Computed values

formula & symmetry & system & observed & functional & remark & result \\
\hline
InB2N3 & Fmm2 & - & - & rVV10 & - & calculated band gap 2.09 eV \\
half-Heusler ScAuSn & F-43m & - & - & r²SCAN & - & G_VRH 50.84 GPa; Young's modulus (Voigt–Reuss–Hill average) 130.5 GPa; stiffness matrix element C11 150.6 GPa; stiffness matrix element C12 75.49 GPa; stiffness matrix element C44 62.25 GPa \\
Co2CuAl2 & R-3m & -2.4% biaxial strain in the (0001) plane & - & GGA-PBE & doubtful & strain energy per atom 14.69 meV per atom; mean in-plane stress σ∥ (positive = tensile) -7.141 GPa \\
cooperite (PtS) & - & under biaxial strain of +1.5% in the (100) plane & unstrained PtS (P42/mmc): volume = 18.36 Å³/atom (diffraction) & GGA-PBEsol & - & volume per atom 18.6 Å³ per atom \\